DFT results

Calculations on Na2AgSb (Cmcm) with PET-OMAD-S+D3(BJ) (machine-learned potential) yield an isotropic average of the lattice thermal conductivity tensor at 300 K of 1.644 W/m·K and an average lattice thermal conductivity of the isotopically pure crystal at 300 K of 1.646 W/m·K.

With PET-OMat-S+D3(BJ) (machine-learned potential), we obtain for wurtzite boron phosphide (No. 186) (+3% [11-20] uniaxial strain) an isotropic average of the lattice thermal conductivity tensor at 300 K of 358.1 W/m·K, a 300 K lattice thermal conductivity (LTC) transverse to the c axis of 371.9 W/m·K, a κ_ph ∥ c at 300 K of 330.7 W/m·K and an average lattice thermal conductivity of the isotopically pure crystal at 300 K of 389.2 W/m·K. Experimentally, unstrained BP (F-43m) has a thermal conductivity of 490 W/(m K) and a thermal conductivity of 490 W/(m K) (295 K, time-domain thermoreflectance). Experimentally, unstrained BP (zincblende, F-43m) has a thermal conductivity of 4.6 W/(cm K).

Calculations on hexagonal CaO (calcium oxide) (No. 194) with PBEsol yield an isotropic average of the lattice thermal conductivity tensor at 300 K of 16.25 W/m·K, a 300 K lattice thermal conductivity (LTC) transverse to the c axis of 15.84 W/m·K, a κ_ph ∥ c at 300 K of 17.08 W/m·K and an average lattice thermal conductivity of the isotopically pure crystal at 300 K of 16.70 W/m·K. Experiment gives CaO (Fm-3m) a thermal conductivity of 30 W/(m K) (300 K).

Calculations on MgGa2SiN4 (I-42m) (+3% biaxial strain in the (001) plane) with PET-MAD-S 1.6 (machine-learned potential) yield an isotropic average of the lattice thermal conductivity tensor at 300 K of 61.91 W/m·K, a 300 K lattice thermal conductivity (LTC) transverse to the c axis of 64.84 W/m·K, a κ_ph ∥ c at 300 K of 56.04 W/m·K and an average lattice thermal conductivity of the isotopically pure crystal at 300 K of 65.68 W/m·K.

With PET-OMat-S+D3(BJ) (machine-learned potential), we obtain for Mg2Zn3O5 (I-4m2) (-3% biaxial strain in the (001) plane) an isotropic average of the lattice thermal conductivity tensor at 300 K of 27.66 W/m·K, a 300 K lattice thermal conductivity (LTC) transverse to the c axis of 32.97 W/m·K and an average lattice thermal conductivity of the isotopically pure crystal at 300 K of 29.68 W/m·K.

With r2SCAN, we obtain for Zn3CdO4 (P-43m) an isotropic average of the lattice thermal conductivity tensor at 300 K of 16.18 W/m·K and an average lattice thermal conductivity of the isotopically pure crystal at 300 K of 17.36 W/m·K.

Calculations on orthorhombic InVO4 (indium vanadate) (No. 63) with r2SCAN yield an isotropic average of the lattice thermal conductivity tensor at 300 K of 11.93 W/m·K and an average lattice thermal conductivity of the isotopically pure crystal at 300 K of 11.94 W/m·K.

With PBEsol, we obtain for rock-salt GaN (Fm-3m) (remark: doubtful: two programs disagree under PBEsol) an isotropic average of the lattice thermal conductivity tensor at 300 K of 8.946 W/m·K and an average lattice thermal conductivity of the isotopically pure crystal at 300 K of 8.994 W/m·K. Experiment gives GaN (wurtzite, P63mc) a thermal conductivity of 2 W/(cm K).